Simulation summary

compound, symmetry, case, theory, remark, result, expt.
rock-salt InN, "Fm-3m, No. 225", +1.5% axial strain in the [110] direction, HSE06 hybrid DFT, -, volume per atom 12.6 Å³/atom, unstrained InN (P63mc): volume = 15.39 Å³/atom (diffraction)
Ge2IrPd, "Pmc2_1, No. 26", -, r2SCAN meta-GGA, -, mass per unit volume 11.62 g/cc; mean nearest-neighbour distance 2.470 angstrom; cell parameter a 3.635 angstrom; b 6.261 angstrom; lattice parameter c 5.572 angstrom; Pd-site bond length averaged over the 6 nearest neighbours 2.587 angstrom, -
InAsS, P21/m, +2.4% uniaxial strain along [100], r2SCAN+SOC, -, strain energy per atom -0.086 meV/atom; stress along the uniaxial loading direction (positive for tension) 0.138 GPa, -
NiAg7, Fm-3m, -, DFT (PBEsol), -, Voigt-Reuss-Hill Poisson ratio ν_VRH 0.355; polycrystalline longitudinal sound velocity 4.162 km/s; transverse sound velocity vt of the polycrystalline aggregate 1.973 km/s; θD^el 263.1 K, -
ZrMoSi6, P4/mmm, -, r2SCAN+rVV10, -, electronic DOS in a window of about ±0.2 eV centered on the Fermi energy 0.518 states/eV per atom; degree of spin polarisation around EF -5.72 %; maximum site-projected spin moment 0.489 μB, -
wurtzite MnTe, -, -, DFT (PBEsol), not the ground state, electronic DOS in a window of about ±0.2 eV centered on the Fermi energy 0.659 states/eV per atom; mean carrier speed at the Fermi energy 1.334 10⁵ m/s; degree of spin polarisation around EF -72.00 %; maximum site-projected spin moment 4.285 μB, "MnTe (NiAs type, P63/mmc): ordered moment = 5 μB (for Mn)"
PdNiSn, P42/mmc, -, DFT (PBEsol), -, volume per atom 16.8 Å³/atom, -
Na3NbS2Se2, "Fmm2, No. 42", -, HSE06 hybrid DFT, without LO-TO splitting, ω_max(Γ) 443 cm^-1, -
C2MgO6Pb, "R-3, No. 148", -, HISS, -, calculated Eg 6.41 eV, -
MgO2, Pa-3, -1.5% biaxial strain in the (001) plane, GAM, without LO-TO splitting, ω_max(Γ) 868 cm^-1, -
BaS4W, "I4_1/a, No. 88", -, r2SCAN+D3(BJ), -, ΔHf -1.30 eV/atom, -
BaS6Sn2Sr, "Amm2, No. 38", -, DFT (PBEsol), -, ΔHf -1.12 eV/atom, -
Ag2Au2O4PbSn, "C2, No. 5", ε_biax = +0.5% in the (001) plane, PET-MAD-S 1.6 (machine-learned potential), -, volume per atom 17.4 Å³/atom, -
gamma-InSe, R3m, -1.6% uniaxial strain along [11-20], rev-vdW-DF2, -, strain energy per atom 1.373 meV/atom; stress along the uniaxial loading direction (positive for tension) -0.874 GPa, -
BiBr2SbTe2, "Pm, No. 6", -, DFT-LDA, -, volume per atom 33.2 Å³/atom, -
ClHORb2, "P2_1/m, No. 11", -, MACE-MPA-0 (machine-learned potential), without LO-TO splitting, ω_max(Γ) 3648 cm^-1, -
Al3PdPt2, "P4/mmm, No. 123", -, HSE06 hybrid DFT, -, ΔHf -1.09 eV/atom, -
hexagonal Ga2S3, -, ε_biax = -1% in the (0001) plane, DFT (PBEsol), -, wavenumber of the lowest-lying optical phonon at the Brillouin zone centre (negative if imaginary) 42.40 cm^-1; direction-averaged optical dielectric constant 6.395; long-wavelength index of refraction (isotropic average) 2.529; birefringence Δn (ne − no) 0.039, "unstrained Ga2S3 (β, monoclinic, Cc): size of the birefringence = 0.0239 (single crystal); unstrained Ga2S3 (γ, F-43m): electronic permittivity = 5.8 (298 K, infrared reflectivity)"
Ge2Sc, "Cmcm, No. 63", ε_biax = +2% in the (001) plane, r2SCAN+D3(BJ), -, electronic DOS in a window of about ±0.2 eV centered on the Fermi energy 0.396 states/eV per atom; strain energy per atom 7.104 meV/atom; mean in-plane stress (negative in compression) 3.041 GPa, -
Mn6InGaC2, Fm-3m, -, DFT (PBEsol), -, wavenumber of the lowest-lying optical phonon at the Brillouin zone centre (negative if imaginary) 120.9 cm^-1, -
Cu2NiSn, "Amm2, No. 38", -, DFT (PBEsol), -, volume per atom 13.3 Å³/atom, Cu2NiSn (Fm-3m): volume = 13.26 Å³/atom (diffraction)
AlCdSbSe, "R3m, No. 160", ε_biax = -2% in the (0001) plane, HSE06 hybrid DFT, -, calculated smallest valence-to-conduction band gap at the same k-point 1.174 eV; strain energy per atom 7.821 meV/atom; mean in-plane stress (negative in compression) -2.206 GPa, -
CaRaSeTe, "R3m, No. 160", -, DD-r2SCANH, -, calculated Eg 3.04 eV, -
CdHg2Zn2Se5, R3m, on the lattice of CdHg2Zn2S5, B1WC, -, calculated smallest valence-to-conduction band gap at the same k-point 0.867 eV, -